DFT results

Q: What does DFT-r2SCAN give for BiGaO$_3$ (P4mm, no. 99)?
A: The volume is 13 Å³ per atom.

As measured, Li5AlO4 (Pmmn) has a volume of 9.36 Å³/atom (diffraction).
Task: estimate the DFT-PBEsol result for β-Li$_5$AlO$_4$.
Answer: volume 9 Å³ per atom

As measured, HgMoO4 (C2/c) has a volume of 13.58 Å³/atom (diffraction).
Task: estimate the HSEsol result for HgMoO$_4$ (I4$_1$/a, no. 88).
Answer: volume 13 Å³ per atom

Q: What does DFT-r2SCAN give for CsMn$_2$AsS (Cmcm, no. 63)?
A: The volume is 26 Å³ per atom.

Experimentally, KNbS2 (P63/mmc) has a volume of 19.65 Å³/atom (diffraction).
Task: estimate the DFT-PBE result for KNbS$_2$ (P6$_3$/mmc, no. 194).
Answer: volume 20 Å³ per atom

Q: What does DFT-PBE give for La5Tl3Br (P63/mcm)?
A: The volume is 32 Å³ per atom.

In the lab, EuAsO4 (I41/amd) shows a volume of 13.62 Å³/atom (295 K, diffraction).
Task: estimate the DFT-r2SCAN result for EuAsO4 (I41/amd).
Answer: volume 14 Å³ per atom

Task: estimate the DFT-r2SCAN result for CsCuH$_2$ (C2/c, no. 15).
Answer: volume 20 Å³ per atom

Task: estimate the DFT-r2SCAN result for SrHgBi (P6$_3$mc, no. 186).
Answer: volume 33 Å³ per atom

Task: estimate the DFT-r2SCAN result for W$_2$RuB$_2$ (Immm, no. 71).
Answer: volume 11 Å³ per atom

Task: estimate the DFT-PBE result for Cs5Au2Bi (C2/m).
Answer: volume 66 Å³ per atom

Task: estimate the DFT-r2SCAN result for Li$_4$BeTeBr$_4$ (P3m1, no. 156).
Answer: volume 24 Å³ per atom

Task: estimate the DFT-r2SCAN result for CuMo$_2$O$_7$ (P-1, no. 2).
Answer: volume 12 Å³ per atom

Experiment gives Rb2IrF6 (P-3m1) a volume of 16.45 Å³/atom (296 K, diffraction).
Q: What does DFT-PBE give for Rb2IrF6 (P-3m1)?
A: The volume is 18 Å³ per atom.

Task: estimate the DFT-r2SCAN result for KPbI$_3$F$_2$ (I4mm, no. 107).
Answer: volume 33 Å³ per atom

Q: What does DFT-r2SCAN give for AgSO$_4$ (Ibam, no. 72)?
A: The volume is 14 Å³ per atom.